rSCAN gives an isolated sheet of ZnSnI2Br4 an electron affinity (EA) of 5.08 eV. HSE06 hybrid DFT predicts that GaAl2Sb3(010) [Imm2, #44] (13.0 Å thick) has an electron affinity (EA) of 3.91 eV. PET-MAD-S 1.6 (machine-learned potential) predicts that a P dopant on a C site (P_C) in Ba2Ag2CS [P-6m2, #187] (1 in every 4 substituted) has a ΔE_sub of -4.70 eV. DFT (PBEsol) predicts that a S dopant on a C site (S_C) in Zr3CN [R3c, #161] (1 in every 6 substituted) (remark: doubtful: it includes the strain energy of another functional's geometry) has a ΔE_sub of -1.61 eV. PET-MAD-S 1.6 (machine-learned potential) predicts that Sc3Al2InN6 [Cm, #8] has a volume per atom of 10.6 Å3/atom. DFT (PBE) predicts that RhIrO4(100) [Cmmm, #65] (9.6 Å thick) has a work function of 6.30 eV. DFT (PBE) predicts that SiO2(010) [Pna21, #33] (7.1 Å thick) has a calculated min. direct gap of 3.582 eV. As measured, bulk SiO2 (P42/mnm) has an optical gap of 8.75 eV (single crystal, 290 K, optical absorption threshold). PW91+U gives a (111) slab of Li2Te (thickness ≈ 11 Å) an E_vac − E_VBM of 4.62 eV.